First-principles data

Within MACE-MPA-0 (machine-learned potential), ferrous pyrophosphate (C2/m, no. 12) (uniaxially strained by +1% along [010]) (remark: doubtful: it relaxed to a cell whose proportions differ from the given one's by over 8%) is found to have a mean atomic volume of 12 Å³ per atom. Experimentally, unstrained Fe2P2O7 (P21/c) has a volume of 10.37 Å³/atom (296 K, diffraction).
Within PET-OMat-S (machine-learned potential), InZrN2 (P4/mmm, no. 123) is found to have a bulk modulus K of 180 GPa.
Within SevenNet-0 (machine-learned potential), InAl4N2P3 (R3m, no. 160) is found to have a minimum optical phonon frequency ω_min at the Γ point (imaginary modes negative) of 49.03 cm^-1.
Within r²SCAN, NiSiP2 (R3m, no. 160) is found to have a mean atomic volume of 17 Å³ per atom.